First-principles data

Within r2SCAN, rhombohedral LiFeAlH6 (space group #146) is found to have a calculated bandgap energy of 2.35 eV.

Within HSE06, rhombohedral Li3MoO5 (space group #166) is found to have a calculated bandgap energy of 3.53 eV.

tetragonal Hf2FeRh2Sn2 (space group #115) was studied in LDA, where its calculated bandgap energy equals 0.00 eV.

Within HSE06, TiVO2 (space group P63/mmc) is found to have a calculated bandgap energy of 1.55 eV.

triclinic Be4Ni3Al5O16 (space group #2) was studied in HSE06, where its calculated bandgap energy equals 2.20 eV.

orthorhombic NaBa3Ge5 (space group #43) was studied in HSE06, where its calculated bandgap energy equals 0.00 eV.

triclinic ScHf(CN2)2N (space group #2) was studied in HSE06+D3, where its calculated bandgap energy equals 3.72 eV.

Within r2SCAN, tetragonal V5Pd2Au4 (space group #139) is found to have a calculated bandgap energy of 0.00 eV.

Within HSE06, NaGeRuO5 (space group C2/c) is found to have a calculated bandgap energy of 2.25 eV.

tetragonal Co3Si (space group #140) was studied in r2SCAN, where its calculated bandgap energy equals 0.00 eV. Experiment gives Co3Si (phase not stated) a band gap of 0 eV (metallic, no gap).

CoNi6 (space group P-6m2) was studied in r2SCAN, where its calculated bandgap energy equals 0.00 eV.

trigonal AgGeF3 (space group #143) was studied in r2SCAN, where its calculated bandgap energy equals 0.00 eV.

monoclinic Y2TiSnO6 (space group #11) was studied in r²SCAN+rVV10, where its calculated bandgap energy equals 1.57 eV.

Within r2SCAN, monoclinic Nb2MoO6 (space group #13) is found to have a calculated bandgap energy of 0.39 eV.

hexagonal lithium chloride (LiCl) (space group #186) was studied in HSE06, where its calculated bandgap energy equals 7.35 eV. When LiCl (Fm-3m) is measured, the band gap is 9.4 eV.

Within HSE06, CsCoFeO4 (space group Pna21) is found to have a calculated bandgap energy of 2.58 eV.

Within r²SCAN+rVV10, Au2O3Se3S (space group P1) is found to have a calculated bandgap energy of 0.34 eV.

Within HSE06, BaS3O9 (space group C2) is found to have a calculated bandgap energy of 4.32 eV.

Within HSE06, MgTiO2 (space group P-1) is found to have a calculated bandgap energy of 1.56 eV.

Within r²SCAN+rVV10, NaTl2CuSiTe4 (space group Ima2) is found to have a calculated bandgap energy of 1.06 eV.

CaRuO5 (space group P1) was studied in r2SCAN, where its calculated bandgap energy equals 0.90 eV.

cubic Ti3Mn2CuO (space group #227) was studied in r2SCAN, where its calculated bandgap energy equals 0.00 eV.

Within r2SCAN, SrZr3CS5 (space group Pnma) is found to have a calculated bandgap energy of 0.13 eV.

Within r²SCAN+rVV10, monoclinic NaRh2NbO6 (space group #11) is found to have a calculated bandgap energy of 0.92 eV.